Computed values

NaBa2Sr2Ta3O12 [Fmmm] was studied in MACE-MPA-0 (machine-learned potential), where its volume per atom equals 14.3 A^3/atom.
Ca3PbCu4As4F4 [I4mm] was studied in GGA-PBEsol (remark: doubtful: the cell and its end members may not have kept one structure), where its enthalpy of mixing ΔH_mix from the P4/nmm end members CaCuAsF and PbCuAsF equals -8.514 meV/atom.
Within HSE, a neutral Co vacancy (V_Co) in CoCN2 [P63/mmc] (32-site supercell) is found to have an electronic density of states near the Fermi level (within about 0.4 eV) of 0.221 states/eV per atom.
NbTe2Se [Pm] was studied in HSE06+D3(BJ) (remark: doubtful: it includes the strain energy of another functional's geometry), where its enthalpy of mixing ΔH_mix from the P21/m end members NbTe3 and NbSe3 equals 37.98 meV/atom.
A Sn atom occupying an Al lattice site (Sn_Al) (site 1 of 2) in D022 NbAl3 [I4/mmm] (on 1 of 27 sublattice sites) was studied in HSE, where its electronic density of states near the Fermi level (within about 0.4 eV) equals 0.110 states/eV per atom.
Within PET-OMat-S (machine-learned potential), a vanadium atom occupying a Mg lattice site in layered hexagonal MgMoN2 (on 1 of 8 sublattice sites) is found to have a ΔE_sub of 1.40 eV.
Within HISS, the (100) face of Zr2ZnN [Cmcm] (film thickness 6.5 Å) is found to have a computed bandgap of 0.00 eV.
Within rVV10, a Pb atom occupying a Tl lattice site (Pb_Tl) in Tl2ZrBr6 [R-3] (on 1 of 8 sublattice sites) is found to have a net μ_spin per cell of 1 μ_B and a maximum local spin moment of 0.179 μ_B.
Within PET-OMat-S+D3(BJ) (machine-learned potential), an atomically thin sheet of CaBiBS4 [C2/m] (1 ML) is found to have an energy of cleavage of 0.44 J m-2.
Within r2SCAN+rVV10, the (11-20) face of CaNi2Ga [P63/mmc] (film thickness 10.2 Å) is found to have a WF of 3.93 eV.
Within mBEEF, a neutral Te vacancy (V_Te) (site 2 of 2) in Pb5HgTe6 [C2/m] (36-site supercell) is found to have a computed E_LUMO − E_HOMO of 0.000 eV.
Within r2SCAN+rVV10, a Ge atom occupying a Ga lattice site (Ge_Ga) (next to 1 In, 2 S and 1 Se) in a sheet of In3Ga3SSe5 (on 1 of 9 sublattice sites) (remark: doubtful: it includes the strain energy of another functional's geometry) is found to have a ΔE_sub of 1.74 eV.
Within BEEF-vdW, the (11-20) surface of Sb4Te3 [R-3m] (8.6 Å film) is found to have a conduction band minimum below the vacuum level of 4.52 eV.
Within r²SCAN, the (10-10) surface of Ca4Zn3Sn [R-3m] (7.5 Å film) is found to have a surface energy of 0.81 J m-2.
BaSrTa2N2O4 [Cm] was studied in GGA-PBEsol, where its computed bandgap equals 0.65 eV. Experiment gives BaSrTa2N2O4 (alloy, Pm-3m) a band gap of 1.95 eV (diffuse reflectance).
HfRuSb [F-43m] was studied in LDA, where its electronic density of states near the Fermi level (within about 0.2 eV) equals 1.251 states/eV per atom and its average electron speed at the Fermi level equals 2.935 10⁵ m/s.